DFT results

| Formula | Symmetry | Case | Functional | Remark | Result | measured |
|---|---|---|---|---|---|---|
| Mn6ZnInC2 | P4/mmm, #123 | - | GGA-PBEsol | - | volume 11.2 Å^3/atom | - |
| Mg2TiSiO6 | R3, #146 | - | GGA-PBE | - | calculated density 3.755 g/cm^3; nearest-neighbor distance averaged over all atoms 1.871 Å; a 4.962 Å; cell length c 13.72 Å; mean distance between the titanium site and the 6 closest atoms 1.981 Å | - |
| WTi3Se5TeS2 | P3m1, #156 | strained +4.5% in shear between [1-100] and [0001] | rVV10 | - | nearest-neighbor distance averaged over all atoms 2.559 Å; d_min(Ti–first shell) 2.400 Å; longest Ti–X distance (X = first-shell neighbor) 2.594 Å | - |
| 1T-titanium(IV) selenide | - | +1.6% equibiaxial strain in (0001), other strain components zero | GGA-PBEsol | - | calculated E_gap 0.00 eV | unstrained TiSe2 (1T, normal state (1x1x1), P-3m1): band gap 0.08 eV (300 K, ARPES) |
| Sr2SnTiO6 | I4/m, #87 | - | HSE | - | calculated E_gap 4.70 eV | - |
| nickelous oxide (NiO) | - | sheet | GGA-PBEsol | - | density of electronic states g(E) within roughly 0.4 eV on either side of the Fermi level 0.897 states/eV per atom; spin polarization near the Fermi level -39.48 %; average two-dimensional elastic modulus E_2D 104.3 N/m; maximum local spin moment 0.818 μB | - |
| Al2PAs | F-43m, #216 | - | GFN1-xTB (tight binding) | without LO-TO splitting | maximum zone-center phonon frequency (no LO-TO splitting) 388 1/cm | - |
| In2GaN3 | P3m1 | - | GGA-PBEsol | - | bulk elastic modulus 146 GPa | - |
| ZnCrSi | C2 | - | SevenNet-l3i5 (machine-learned potential) | - | bulk elastic modulus 123 GPa | - |
| LuScTa2O8 | I-4, #82 | - | GGA-PBE | - | effective mass of electrons 2.72 m_e | - |
| gallium sesquiselenide (Ga2Se3) | R-3c, #167 | - | GGA-PBE | - | electronic DOS g(E_F) 0.015 states/eV per atom | - |
| GeSiN2O | Cm, #8 | -3.6% equibiaxial strain in (001), other strain components zero | AM05 | - | calculated E_g^dir 4.788 eV | - |
| BeVN2 | P6_3/mmc, #194 | - | GGA-PBEsol | - | density of electronic states g(E) within roughly 0.2 eV on either side of the Fermi level 0.442 states/eV per atom; spin polarization near the Fermi level -21.46 %; maximum local spin moment 0.381 μB | - |
| Co2PtNi | C2/m | +3.6% biaxial strain in the (001) plane | GGA-PBEsol | - | longest Co–X distance (X = first-shell neighbor) 2.686 Å; strain along the (001) plane normal -3.629 % | - |
| gallium mononitride (GaN) | - | +1.5% uniaxial deformation along [11-20] | GFN1-xTB (tight binding) | without LO-TO splitting | maximum zone-center phonon frequency (no LO-TO splitting) 459 1/cm | unstrained GaN (P63mc): highest zone-centre phonon 692 cm⁻¹ (300 K, inelastic x-ray scattering) |
| Li2AgSb | Cmcm, #63 | +1.6% (001) biaxial strain | r²SCAN | - | volume 21.2 Å^3/atom | unstrained Li2AgSb (F-43m): volume 17.83 Å³/atom (diffraction) |
| ZrSn2SiO8 | Cmm2, #35 | - | GGA-PBEsol | - | effective mass of electrons 0.34 m_e | - |
| Re2N3F3 | C2, #5 | - | GGA-PBEsol | - | volume 12.6 Å^3/atom | - |
| HfTiO4 | P2/c | -1% uniaxial strain along [001] | MACE-MPA-0 (machine-learned potential) | - | volume 11.2 Å^3/atom | - |
| TaNbP2 | Imm2, #44 | -3% equibiaxial strain in (010), other strain components zero | GGA-PBEsol | without LO-TO splitting | maximum zone-center phonon frequency (no LO-TO splitting) 430 1/cm | - |
| Cr5AgGa3 | P63/mcm | - | GGA-PBE | - | E_f 0.21 eV/atom | - |
| zinc chromite (ZnCr2O4) | I4_1/amd, #141 | +2.25% equibiaxial strain in (001), other strain components zero | rigid-ion Morse (force field) | doubtful | ΔE vs. the undeformed cell 13.42 meV atom⁻¹; half-trace of the in-plane stress tensor (compression negative) 8.682 GPa | - |
| CuCdGaO3 | P3m1, #156 | pressurized to 4 GPa | r2SCAN+D4 | doubtful: the average over energy may be far from the value at the Fermi level itself, and can even change the other way | density of electronic states g(E) within roughly 0.2 eV on either side of the Fermi level 0.650 states/eV per atom | - |
| ZrTi3O8 | P-4m2, #115 | +2.4% (001) biaxial strain | rigid-ion Morse (force field) | - | ΔE vs. the undeformed cell 14.48 meV atom⁻¹; half-trace of the in-plane stress tensor (compression negative) 7.717 GPa | - |
| Ca2ScTaO6 | P4/mmm, #123 | - | rev-vdW-DF2 | doubtful: it includes the strain energy of another functional's geometry | E_f -3.29 eV/atom | - |
| WMoCuAl5 | P4/mmm, #123 | +3% (110) biaxial strain | GGA-PBE | doubtful | density of electronic states g(E) within roughly 0.2 eV on either side of the Fermi level 0.140 states/eV per atom | - |
| NbFeP | Pnma, #62 | - | GGA-PBE | - | maximum local spin moment 0.000 μB | - |
| MgO | Fm-3m | +2.4% biaxial strain in the (111) plane, other dimensions held | GW (G₀W₀@PBE) | - | calculated E_gap 6.22 eV | unstrained MgO (rock-salt, Fm-3m): band gap 7.8 eV (approximate) |
| Cs2Zn3GeAs4 | C222, #21 | fixed Rb2Zn3GeAs4 cell | MS2 | - | density of electronic states g(E) within roughly 0.2 eV on either side of the Fermi level 0.098 states/eV per atom | - |
| ScAl3N4 | P-43m | - | WC | - | calculated E_gap 3.20 eV | - |
| WRh3 | P6_3/mmc, #194 | +2% (0001) biaxial strain | SevenNet-l3i5 (machine-learned potential) | - | volume 14.8 Å^3/atom | unstrained WRh3 (P63/mmc): volume 14.00 Å³/atom (diffraction) |
| Ce3TaO6Cl3 | P6_3/m, #176 | - | GGA-PBEsol | - | volume 14.9 Å^3/atom | volume 15.49 Å³/atom (diffraction) |